Calculations on rhombohedral Cl3NNa2Sr2 (space group No. 166) with PBE0 yield a formation energy of -1.73 eV/atom.
With r²SCAN, we obtain for TiRh2Al2 (space group P4/mmm) a volume of 14.2 Å³/atom.
With r²SCAN, we obtain for the (111) surface of L12 Mg3In (space group Pm-3m) a work function of 3.79 eV.
Calculations on trigonal O6SiSrTe (space group No. 149) with r²SCAN yield a formation energy of -2.31 eV/atom.
With PBE, we obtain for tetragonal CuF6Rb2 (space group No. 139) a volume of 18.3 Å³/atom.
Calculations on LaCuO3 (space group R-3c) with PBE yield a density of 7.04 g/cm³, an energy above competing phases of 44 meV/atom, a cohesive energy of 5.40 eV/atom and a states at Fermi level of 0.23 per eV per atom.
Calculations on hexagonal AlLuO3 (space group No. 194) with r²SCAN yield a density of 7.35 g/cm³, an energy above competing phases of 83 meV/atom and a cohesive energy of 6.82 eV/atom. In the lab, AlLuO3 (perovskite, Pnma) shows a density of 8.34 g/cm³ (single crystal).
With r2SCAN+rVV10, we obtain for tetragonal Cs2Hg3Te4 (space group No. 135) a volume of 39.7 Å³/atom.
With r2SCAN+rVV10, we obtain for defect stannite In2Se4Zn a density of 5.39 g/cm³, an energy above competing phases of -18 meV/atom and a cohesive energy of 3.28 eV/atom. In experiments on In2Se4Zn (defect chalcopyrite, I-4), the density is 5.44 g/cm³.
Calculations on monoclinic Br6LiTl2V (space group No. 12) with r2SCAN+rVV10 yield a calculated least direct gap of 0.94 eV.
With r²SCAN, we obtain for hexagonal BMn3 (space group No. 182) a volume of 12.4 Å³/atom.
With PBE, we obtain for L21 AlFe2Ti a formation energy of -0.45 eV/atom.
With r²SCAN, we obtain for orthorhombic CFe8Mn2 (space group No. 65) a formation energy of 0.06 eV/atom.
With r2SCAN+rVV10, we obtain for monoclinic CdCl4Li2 (space group No. 11) a magnetic moment of 0.00 μB/atom.
With r²SCAN, we obtain for orthorhombic Cu3FeK2S4 (space group No. 21) a largest atomic moment of 3.40 μB, a magnetisation of 0.00 T and a lead of parallel spins over the best other order of -34 meV per magnetic atom. Experiment gives Cu3FeK2S4 (tetragonal ThCr2Si2 type, I4/mmm) an ordered moment of 3.06 μB (for Fe, 1.7 K, neutron powder diffraction).
Calculations on trigonal AlMn2O6Rb (space group No. 163) with r2SCAN+rVV10 yield a formation energy of -2.43 eV/atom.
Calculations on orthorhombic FLaTe (space group No. 62) with HSE06 yield a calculated band gap of 2.55 eV.
Calculations on Tl2PtI5Cl (space group P21) with HSE06 yield a calculated band gap of 1.40 eV.
Calculations on C15 Rh2Sr with PBE yield a formation energy of -0.24 eV/atom.
Calculations on monoclinic NaO6Ti2V (space group No. 12) with r2SCAN+U yield a formation energy of -2.90 eV/atom.
With G0W0 with the Bethe-Salpeter equation (from r2SCAN), we obtain for α-GaLiO2 (space group No. 166) (remark: estimated for the indirect exciton, with the direct one at 6.65 eV) a calculated optical gap by G0W0 and the Bethe-Salpeter equation of 6.43 eV. When GaLiO2 (Pna21) is measured, the band gap is 5.6 eV (powder, optical band gap).
Calculations on tetragonal Ge2LaRh2 (space group No. 139) with r²SCAN yield a density of 8.71 g/cm³, an energy above competing phases of -49 meV/atom, a cohesive energy of 5.47 eV/atom and a states at Fermi level of 0.49 per eV per atom.
Calculations on triclinic O9V8 (space group No. 2) with r2SCAN+U yield a calculated band gap of 0.30 eV.
Calculations on Co8O9 (space group P-31m) with r2SCAN+U yield a calculated least direct gap of 2.15 eV.